How well do first-principles methods describe Cs3Nb2S11 (P21/c)?

Volume. Calculations give 29.1 Å³/atom with r²SCAN+rVV10. Experiment gives 29.50 Å³/atom (diffraction).